CsPd2F5 (Imma): calculated and measured properties

Néel temperature: calculated: r2SCAN 76 K | expt.: 38 K
Volume: calculated: r²SCAN+rVV10 16.67 Å³/atom; PET-MAD-S 1.6 (machine-learned potential) 17.41 Å³/atom; r2SCAN 17.2 Å³/atom; PBE 18.31 Å³/atom | expt.: 17.03 Å³/atom (diffraction)